Crystal, Space group, System, experimental value, Theory, Remark, Result
Heusler LiAg2Sn, Fm-3m, -, "a = 6.592 Å (293 K, diffraction)", DFT-r2SCAN, -, a 6.620 Å; volumetric mass density 7.815 g cm⁻³; ⟨d_NN⟩ 2.867 Å
orthorhombic GaBAsSb, "Immm, No. 71", -, -, PET-OMAD-S (machine-learned potential), -, modulus of rigidity (Hill average) 25.94 GPa; E_Hill 70.43 GPa; Poisson's ratio (Voigt–Reuss–Hill average) 0.357; isotropic aggregate V_P 4.283 km s⁻¹; transverse wave speed c_T in a polycrystalline solid 2.017 km s⁻¹; Debye temperature Θ_D from the average sound velocity 257.7 K
delafossite silver aluminate, "R-3m, No. 166", -, "highest zone-centre phonon 711 cm⁻¹ (3-layer polytype, powder, Raman)", DFT-r2SCAN, without LO-TO splitting, top zone-centre optical mode 630 cm-1
B20 cobalt monogermanide, -, at a pressure of 10 GPa, "CoGe (P213) at ambient pressure: band gap 0 eV (metallic, no gap)", DFT-PBE, -, computed VBM–CBM gap 0.00 eV
orthorhombic Ru7Pt3, "Amm2, No. 38", "+2.4% strain along the [001] axis, no transverse cell relaxation", -, DFT-PBEsol, -, "average DOS within approximately ±0.2 eV of the Fermi level 1.055 states/eV per atom; strain energy per atom 12.37 meV atom⁻¹; σ (uniaxial, tension positive) 11.67 GPa"
hexagonal Nb3Al3C5, "P6_3/mmc, No. 194", at a pressure of 5 GPa, -, DFT-PBEsol, -, a 3.226 Å; c-axis lattice parameter 26.43 Å; volumetric mass density 5.854 g cm⁻³; ⟨d_NN⟩ 2.071 Å; avg. NN distance at the Nb site (6 neighbors) 2.274 Å
tin telluride, -, "two-dimensional crystal, uniaxially strained in-plane by +1.5%, normal to a shortest lattice vector", -, HSE06@PBE, "doubtful: the k-points may have missed a band edge, or a crossing of bands", ionization potential (IP) 4.01 eV
monoclinic Li3V3S5Se, "Cm, No. 8", -, -, DFT-PBEsol, -, average DOS within approximately ±0.4 eV of the Fermi level 0.480 states/eV per atom
Ge2Sn3SiN8, Pm, +1.5% biaxial strain in the (100) plane, -, DFT-PBE, -, strain energy per atom 4.688 meV atom⁻¹; average in-plane stress (tensile positive) 3.569 GPa
trigonal Sc2Ge2Te5, "P-3m1, No. 164", at a pressure of 2 GPa, -, rev-vdW-DF2, -, volume strain ε_V -4.633 %
CdZnO2, R3m, at 4 GPa, -, DFT-PBEsol, -, atomic volume 13.5 Å³/atom
Mg2SnSiP4, I-4, -, -, SCAN, doubtful: it includes the strain energy of another functional's geometry, E_form -0.45 eV/atom
WMoS2Se2, Pm, -1.5% biaxial strain in the (001) plane, "WMoS2Se2 (alloy, P63/mmc): optical gap 1.74 eV (nanostructure, UV-Vis absorbance)", GFN1-xTB (tight binding), -, computed minimum direct energy gap 1.464 eV
LaCoO3, Imma, spins ferromagnetic, "LaCoO3 (phase not stated): saturation moment per atom 0.14 μB (film, 10 K, epitaxially strained on LSAT(111))", DFT-PBEsol, -, total magnetic moment per atom 0.25 μB/atom
cubic Ag4NiF7, "F-43m, No. 216", -, -, DFT-r2SCAN, -, max. atomic spin moment m_s 1.910 μB
rhombohedral ordered Ge0.125Si0.875C, "R3m, No. 160", +0.8% (0001) biaxial strain, -, GFN1-xTB (tight binding), -, computed minimum direct energy gap 2.813 eV
ScGaO3, C2/c, -, -, DFT-PBEsol, -, atomic volume 12.5 Å³/atom
rhombohedral MgNiO2, "R-3m, No. 166", +1.2% (0001) biaxial strain, -, DFT-PBEsol, -, atomic volume 9.2 Å³/atom
trigonal ScBiAl2O6, "P-3m1, No. 164", -, -, HSEsol, -, computed VBM–CBM gap 2.95 eV
Sc2AlN3, P-3m1, +2% uniaxial strain along [1-100], -, DFT-PBEsol, -, lowest q = 0 optical phonon frequency ν_opt (minus sign if imaginary) 179.2 cm-1
monoclinic VCuI2F, "P2/m, No. 10", -, -, DFT-r2SCAN, -, avg. NN distance at the I site (4 neighbors) 2.812 Å
tetragonal LaPdAl3, "I4mm, No. 107", -, -, DFT-PBE, without LO-TO splitting, top zone-centre optical mode 313 cm-1
rhombohedral RhCu5Al2, "R-3m, No. 166", -, -, PET-OMat-S (machine-learned potential), without LO-TO splitting, top zone-centre optical mode 294 cm-1
monoclinic ordered Hf0.25Zr0.25Ti0.5Se2, "P2/m, No. 10", -, -, optB88-vdW, -, computed VBM–CBM gap 0.00 eV